Y3HfN4 (C2/m) was studied in a learned potential, Reuss's bound at 300 K, on a structure that the potential relaxed and DFT didn't, where its Reuss-averaged bulk modulus BR at 300 K (ML potential) equals 192.7 GPa.

Within r²SCAN+rVV10, La2Y2O (P4/mmm) is found to have an intermediate-to-maximum principal plasma frequency ratio of 1, an α_sol (flat surface) of 36 %, a visible light transmittance of a film 200 nm thick of 0.00 %, a localised surface plasmon Q factor (−ε1/ε2) for 555 nm light of 0.62, a power reflection coefficient at 555 nm of 63 % and a reflectance difference between polarizations at 555 nm of 2 points.

Within r2SCAN meta-GGA, MgPd2 (Pnma) is found to have a formation energy of -0.59 eV per atom.

Within Meep, on r²SCAN+D4, SbTe2 (P-3m1) is found to have an extinction ratio of the wire grid at 365 nm of 34.9 dB and a WGP transmission T (λ = 365 nm) of 72 %.

Within r2SCAN meta-GGA, orthorhombic Ti₃NbC₄ (Cmmm, #65) is found to have a total magnetic moment per atom of 0.00 μB/atom.

Within r2SCAN meta-GGA, monoclinic Ni₃GeS₄ (C2, #5) is found to have a total magnetic moment per atom of 0.00 μB/atom.

B2 TiCo (Pm-3m, #221) (treated as non-magnetic) was studied in r2SCAN meta-GGA, where its bulk modulus equals 195 GPa. Measurements on TiCo (Pm-3m) find a bulk modulus of 154 GPa.

Within r²SCAN+rVV10, InAs3Se6 (P21/m) is found to have a bulk modulus of 26 GPa.

Within r²SCAN+U, trigonal ZnMnTeO₆ (P-31c, #163) is found to have a theoretical band gap Eg of 2.53 eV.

tetragonal AgInGeSe₄ (I-4, #82) was studied in DD-RSH-CAM with spin-orbit coupling, where its theoretical band gap Eg equals 2.11 eV. In experiments on AgInGeSe4 (tetragonal), the band gap is 1.58 eV.

Within r²SCAN+rVV10, the (130) surface of Cs2PdAs2 (Cmcm) (remark: may be polar) is found to have a surface energy γ of 0.44 J/m^2.

CaFe2O4-type BaDy₂O₄ was studied in PBE0, where its mean atomic volume equals 15.5 Å^3/atom.

Within harmonic phonons in HSE06 (as a correction to r²SCAN's), scheelite-type SrCrO₄ is found to have a per-axis RMS thermal displacement of O atoms at 298 K from HSE06 of 0.117 Å and an O-projected mean phonon frequency ⟨ω⟩ from HSE06 of 441 cm⁻¹.

Ca4ZnO5 (C2/m) was studied in HSE06 hybrid DFT, where its formation energy equals -2.64 eV per atom.

orthorhombic Tb₃Cu₄Sn₂Ge₂ (Immm, #71) was studied in r2SCAN meta-GGA, where its ħω_p (r²SCAN) equals 3.15 eV, its 300 K resistivity of 8-nm-wide square nanowires calculated with the r²SCAN functional equals 27.5 micro-ohm cm, its r2SCAN electron-phonon resistivity at 77 K in the Ziman approximation equals 3.72 micro-ohm cm, its Drude relaxation time at 300 K (r2SCAN) equals 23.9 fs, its r2SCAN phonon-limited TCR at 300 K equals 0.353 % per K and its ratio of the resistivity along the least conductive direction to that along the most conductive equals 2.80.

L21 ScCu₂Al was studied in r²SCAN, quasi-harmonic to first order, where its direction-averaged linear expansion coefficient αL(300 K) computed with the r2SCAN functional equals 14.0 ppm/°C, its linear thermal expansivity α averaged from 300 K to 1000 K using the r2SCAN meta-GGA equals 14.8 ppm/°C, its Grüneisen γ (300 K, r²SCAN) equals 1.84 and its isochoric temperature derivative of pressure at 300 K from r2SCAN equals 4.87 MPa/K.

Within strained cells' levels (r²SCAN, without spin-orbit coupling), tetragonal Cu₂MgGeTe₄ (I-42m, #121) is found to have a CBM deformation potential E_def of 3.3 eV.

tetragonal Zr₄NiGa (P4/mcc, #124) was studied in r2SCAN meta-GGA, where its mean atomic volume equals 19.4 Å^3/atom.

hexagonal LaPdSn (P-62m, #189) was studied in r²SCAN+rVV10, where its shear modulus μ equals 43 GPa and its E-modulus equals 112 GPa.

K3Ag2 (C2/c) was studied in r²SCAN+rVV10, where its bulk modulus equals 12 GPa.

hexagonal In₂SeS (P-6m2, #187) was studied in G0W0 with spin-orbit coupling, where its theoretical band gap Eg equals 1.57 eV.

Within r2SCAN meta-GGA, the (11-20) facet of hexagonal Fe₆Ga₂B (P-62m, #189) is found to have a surface energy γ of 1.98 J/m^2.

monoclinic BiCu₃Se₄ (Cm, #8) was studied in HSE06 hybrid DFT, where its ρ equals 6.73 g cm⁻³ and its E_hull (compound itself excluded from the hull) equals 28 meV per atom.

Within r²SCAN+rVV10, tetragonal Th₄Co₃Sb₈ (P-42m, #111) (remark: the magnetic order is undecided) is found to have a max. atomic moment of 1.44 μB, a magnetization of 0.11 T, a magnitude of the spin polarization at the Fermi level of 19 % and an energy gain of the FM state over the most stable alternative spin configuration of 1 meV per magnetic atom.